DFT results

formula	space group	system	observed	theory	remark	volume [Å³/atom]
Pd₃EuB	Pm-3m	-	volume = 14.78 Å³/atom (diffraction)	PBEsol	-	15.8
Hf2Cu2PbSiAs2	P-4m2	-	-	r²SCAN+SOC	-	17.3
NbZrRuN₂	R3m	-3% uniaxial strain along [0001]	-	PBEsol	-	12.0
Heusler GaMnCo₂	Fm-3m	-	-	r2SCAN	-	11.5
Ni₂Ti₃Si₃Ge	Cm	-	-	HSE06	-	13.7
MoF₆	P-31m	at 1 GPa	MoF6 (Pnma) at ambient pressure: volume = 14.84 Å³/atom (diffraction)	rev-vdW-DF2	-	13.7
IrPtNi4Al6	I4mm	-	-	HSE06	-	12.6
AgMn₂Hf₃	P4/mmm	at 5 GPa	-	r²SCAN+rVV10	-	16.3
C14 Laves phase Co₂Ta	-	+0.5% biaxial strain in the (0001) plane	unstrained Co2Ta (Fd-3m): volume = 12.59 Å³/atom (diffraction)	r2SCAN	-	12.4
Hf₃PN	Cmcm	-	-	HISS	-	15.3
HfPo	P63/mmc	-	volume = 23.95 Å³/atom (diffraction)	PBEsol	-	24.5
Cu₄P₃S₄	P-1	-1.6% biaxial strain in the (001) plane	-	r2SCAN	-	17.9
BaRu2SiP	I4mm	-1% uniaxial strain along [001]	-	PBEsol	-	19.1
Bi₂CaSr₂	Cmc2₁	+3% biaxial strain in the (001) plane	-	PBEsol	-	37.0
ZnRh₂Ba₂	Immm	-	-	r2SCAN	-	24.7
Ca3NiMnO6	R-3c	-2.4% biaxial strain in the (11-20) plane	-	PBEsol	not the ground state	10.9
HgCdBeSe₃	P3m1	+1% biaxial strain in the (0001) plane	-	PBEsol	-	24.8
Pb4Zn2Se5Te	P-3m1	-	-	HSE06	-	26.5
Co₄TiZrSc₂	P4/mmm	+3.6% biaxial strain in the (100) plane	-	PBEsol	-	14.9
RuLaRbCsO₆	F-43m	-	-	SCAN+rVV10	-	15.7
Zr₂Si	P6₃/mmc	-	Zr2Si (I4/mcm): volume = 19.29 Å³/atom (diffraction)	r²SCAN+D3(BJ)	-	18.6
WCrO₄	P-1	-	-	r2SCAN	-	10.5
NbTaPb₂O₇	Amm2	-	-	SevenNet-l3i5 (machine-learned potential)	-	14.7
SnSi₃Se₈	C2	-	-	r2SCAN	-	28.1